1. PtRhAl2 in I4/mmm, no. 139: PET-OMat-S (machine-learned potential) shear modulus (VRH average) 78.99 GPa, aggregate Young's modulus Y (VRH) 207.9 GPa, C11 275.7 GPa, C12 133.0 GPa, C13 158.1 GPa, C33 244.5 GPa
2. K2NaH3F6 in C2/m: DFT (LDA) E_mix (ref. KHF2 and NaHF2, both R-3m) 4.474 meV atom⁻¹
3. AgTlGeSe4 in I-4, no. 82: DFT (PBEsol) bulk modulus B 33 GPa
4. Ti2ZrVGe2 in P-4m2, no. 115, -1.5% biaxial strain in the (001) plane, other dimensions held: HSEsol lowest zone-center optical phonon frequency (negative if imaginary) 120.5 cm^-1
5. tungsten digermanide in I4/mmm, no. 139, +1% uniaxial strain along [110], other dimensions held: DFT (r2SCAN) (remark: without LO-TO splitting) ω_max(Γ) 270 cm^-1
6. Zr4RhGa in I422, no. 97: PET-OMat-S (machine-learned potential) volume per atom 20.0 Å³ per atom
7. Zr4Al5B3 in P-6m2, no. 187: PET-OMAD-S (machine-learned potential) (remark: doubtful: the cell and its end members may not have kept one structure) E_mix (ref. ZrB2 and ZrAl2, both P6/mmm) 294.2 meV atom⁻¹
8. hexagonal yttrium disilicide, +1.6% uniaxial strain along [0001]: hybrid DFT (HSE06) theoretical energy gap 0.00 eV; vs experimental value: unstrained YSi2 (phase not stated): band gap = 0 eV (metallic, no gap)
9. Ba2Pb3SnS6 in C2, no. 5: WC CBM effective mass 0.20 mₑ
10. CaLu2O4 in Cmcm, no. 63: DFT (PBEsol) volume per atom 13.1 Å³ per atom; vs experimental value: CaLu2O4 (Pnma): volume = 13.29 Å³/atom (diffraction)
11. copper(I) tetracyanoborate in P-43m, no. 215, -1.5% uniaxial strain along [001]: hybrid DFT (HSE06) theoretical minimum direct energy gap 4.936 eV, energy difference ΔE with respect to the unstrained lattice 0.170 meV atom⁻¹, σ_uniaxial (tensile > 0) -0.251 GPa
12. AgCd2GaTe4 in Pmn2_1, no. 31: hybrid DFT (HSE06) E_form -0.50 eV atom⁻¹
13. In4PAs3 in Pm, no. 6: DFT (LDA) volume per atom 26.7 Å³ per atom
14. TaCoRh in C2/m, no. 12: PET-OMat-S (machine-learned potential) E_form -0.36 eV atom⁻¹
15. Ba10LaMg in I4/mmm, no. 139: DFT (r2SCAN) bulk modulus B 9 GPa
16. LaY3Pd4O10 in Pm, no. 6, +1.2% biaxial strain in the (001) plane: DFT (r2SCAN) static k value 18.4
17. KNaTl2I4 in P2/m: DFT (r2SCAN) lowest zone-center optical phonon frequency (negative if imaginary) 22.19 cm^-1, average high-frequency dielectric constant 3.868, orientationally averaged refractive index in the long-wavelength limit 1.967
18. Al2In2PAs3 in C2/m, no. 12, +3.6% biaxial strain in the (001) plane: CHGNet 0.3.0 (machine-learned potential) energy difference ΔE with respect to the unstrained lattice 22.70 meV atom⁻¹, average in-plane normal stress (+ tensile, − compressive) 2.372 GPa
19. Pb5SSe3Te in R3m, no. 160: PET-OMAD-S (machine-learned potential) lowest zone-center optical phonon frequency (negative if imaginary) 30.63 cm^-1, orientation-averaged phonon thermal conductivity at 300 K 1.038 W m⁻¹ K⁻¹, 300 K lattice thermal conductivity (LTC) transverse to the c axis 1.013 W m⁻¹ K⁻¹, κph ∥ c at 300 K 1.087 W m⁻¹ K⁻¹, average lattice thermal conductivity of the isotopically pure crystal at 300 K 1.039 W m⁻¹ K⁻¹
20. Rb2Na4Ag2SO3 in Pm, no. 6: DFT (PBEsol) CBM effective mass 0.67 mₑ
21. PtSeTe in P-3m1: HSE06+D3(BJ) (remark: without LO-TO splitting) ω_max(Γ) 225 cm^-1
22. LaGe5 in Immm, no. 71, +0.75% biaxial strain in the (100) plane: DFT (PBEsol) theoretical energy gap 0.00 eV; vs experimental value: unstrained LaGe5 (Immm): band gap = 0 eV (a metal, no gap)
23. Pd4InGaAl4 in C2/m, no. 12, -3% uniaxial strain along [001]: CHGNet 0.3.0 (machine-learned potential) (remark: without LO-TO splitting) ω_max(Γ) 258 cm^-1
24. Sr2CuSi in Amm2: DFT (r2SCAN) electron-phonon mass enhancement parameter λ 0.362, electron mean free path λ (300 K) 5.441 nm